Calculated properties

Measurements on CdTe (F-43m) find a volume of 34.01 Å³/atom (diffraction). Stillinger-Weber (force field) gives hexagonal CdTe a mean atomic volume of 34 A^3/atom.
In experiments on In2O3 (phase not stated), the optical gap is 3.7 eV (direct). PBEsol gives In2O3 (space group C2/m) a calculated band gap E_g of 0.6 eV.
HSE06@PBE gives RbTlBi2O4 (space group C2) a calculated band gap E_g of 2.9 eV.
PBE predicts that a neutral titanium-site vacancy in TiSiO4 (space group I-4) (24-atom cell, μ_i = μ_i(pure element)) has a ΔE_f of 16.6 eV.
MACE-MPA-0 (machine-learned potential) gives the (001) surface of W2MoSi6 (space group C222) (13.2 Å film) an E_surf of 1.8 J/m2.
PBE+D3(BJ) gives a two-dimensional (2D) nanosheet of Au2WS4 (space group P-42m) (3-layer) an ionization potential of 5.1 eV.
AM05 gives LiTi2S4 (space group Fd-3m) a calculated band gap E_g of 0.0 eV.
PBEsol predicts that a slab cut parallel to the (11-20) plane of CoAg (ca. 8 Å thick, outermost silver exchanged for aluminum) has a net spin moment of 0.8 μB/atom.
PET-MAD-S 1.6 (machine-learned potential) predicts that the (010) surface of C54 TiSi2 (space group Fddd) (8.3 Å film) has an E_surf of 2.0 J/m2.
HSE06@PBE predicts that a two-dimensional (2D) nanosheet of InS (space group C2/m) (2-layer) has an electron affinity χ of 3.6 eV.
vdW-DF-cx gives B2NP(11-20) surface (space group R3m) (4.3 Å slab) (remark: doubtful: it includes the strain energy of another functional's geometry) an E_surf of 1.4 J/m2.
PBEsol predicts that a neutral carbon interstitial in ordered Ta0.5Nb0.5C (space group R-3m) (28-atom host supercell) has a DOS within ~0.4 eV of E_F of 0.326 states/eV per atom.
Experimentally, WN (phase not stated) has a work function of 5 eV. PBEsol predicts that the (11-20) surface of delta-WN (space group P-6m2) (4.3 Å film) has an E_vac − E_F of 4.5 eV.
rigid-ion Morse (force field) predicts that LiNbO3-type ZnSnO3(11-20) surface (space group R3c) (5.4 Å slab) has an E_surf of 1.9 J/m2.
SevenNet-l3i5 (machine-learned potential) gives NaBiSeS (space group I4_1md) an E_f of -0.7 eV per atom.
PET-OMat-S+D3(BJ) (machine-learned potential) predicts that a neutral tungsten-site vacancy (site 3 of 4) in ordered WS1.75Te0.25 (space group P3m1) (36-atom cell, μ_i = μ_i(pure element)) has a ΔE_f of 5.9 eV.